| formula | symmetry | case | theory | remark | result | observed |
|---|---|---|---|---|---|---|
| Pt1 Se1 Te1 | C2/m | - | PET-OMat-S (machine-learned potential) | - | lowest q = 0 optical phonon frequency ν_opt (minus sign if imaginary) 74.95 cm⁻¹ | - |
| Ag1 In1 Sc2 | P4/mmm | at the lattice parameters of MgSc2In | PBEsol | - | lowest q = 0 optical phonon frequency ν_opt (minus sign if imaginary) 72.97 cm⁻¹ | - |
| Be1 Mg1 Pb1 Sn1 Te4 | P2/m | - | PBEsol | - | bulk modulus B 51 GPa | - |
| NaCl-type CdS | - | (110)-plane biaxial strain: +0.5% | LDA | - | strain energy Es 0.385 meV atom⁻¹; mean in-plane stress σ∥ (positive = tensile) 0.660 GPa | - |
| Al5 Ba2 Ga1 Mg2 | C222 | - | MACE-MPA-0 (machine-learned potential) | - | bulk modulus B 40 GPa | - |
| Ga3B4P7 | I-4m2 | -3% biaxial strain in the (100) plane, other dimensions held | HISS | - | calculated minimum direct energy gap 0.898 eV; strain energy Es 31.68 meV atom⁻¹; mean in-plane stress σ∥ (positive = tensile) -12.13 GPa | - |
| Nb2Pd | Fmmm | +1% biaxial strain in the (100) plane | r2SCAN | - | volume per atom 16.9 Å3/atom | - |
| Au6 Ge1 Rb2 Si1 | R3m | - | r2SCAN | - | highest Gamma-point phonon wavenumber of the calculated cell 318.1 cm⁻¹; ΔE_mix vs. R3m RbAu3Si and R3m RbAu3Ge -1.571 meV atom⁻¹ | - |
| SnSiSe3 | P21/c | - | LDA | doubtful: it includes the strain energy of another functional's geometry | heat of formation -0.39 eV per atom | - |
| Ag1 O2 Rb5 Te1 | P4/mmm | - | r2SCAN | - | volume per atom 34.1 Å3/atom | - |
| Ge1 Pt5 | P-1 | - | N12 | - | mean density of states in a window of roughly ±0.4 eV centred on EF 0.893 states/eV per atom | - |
| Al2 Bi3 Ga2 P1 | P3m1 | - | PBEsol | without LO-TO splitting | highest optical phonon frequency at Γ 394 cm⁻¹ | - |
| Ag1 In1 Mn1 Se3 | P1 | - | PBEsol | - | net magnetization 0.00 μB per atom | - |
| zircon LuVO4 | - | (001)-plane biaxial strain: +2.4%, cell clamped out of plane | HSE06+BSE | doubtful | ground-state direct-exciton binding energy 1.210 eV; optical gap (lowest bright exciton) 4.031 eV; refractive index at λ = 589 nm from the Bethe–Salpeter equation 2.144 | - |
| Cd1 Hg2 Mg1 Se4 | I-42m | under uniaxial strain of -1.6% in the [100] direction | r2SCAN | - | volume per atom 28.4 Å3/atom | - |
| Mg1 O3 Si1 | Ibam | - | r2SCAN | - | volume per atom 14.0 Å3/atom | Mg1 O3 Si1 (Pbca): volume 10.42 Å³/atom (diffraction) |
| Cd3Zn3S2Te4 | Cm | - | PET-OMAD-S (machine-learned potential) | without LO-TO splitting | highest optical phonon frequency at Γ 278 cm⁻¹ | - |
| W3S5Se | P3m1 | - | r²SCAN+D3(BJ)-ATM | - | hole effective mass (harmonic mean over directions) 0.775 m0 | - |
| Ti3InN | Pm-3m | -2% biaxial strain in the (001) plane | PBEsol | - | volume per atom 14.2 Å3/atom | - |
| Sn1 V1 | I4/mmm | - | r2SCAN | - | volume per atom 19.0 Å3/atom | - |
| CsRb2LuI6 | R3 | - | DD-RSH-CAM | - | calculated minimum direct energy gap 6.546 eV | - |
| Co2AlSi | P4/mmm | - | PBEsol | - | bulk modulus B 219 GPa | - |
| Al3 Zn1 | Cmmm | - | HSE06 | - | heat of formation 0.02 eV per atom | - |
| Cd3 Hg1 Te6 Zn2 | Cm | (100)-plane biaxial strain: +3% | HSE06 | - | calculated energy band gap 1.13 eV | - |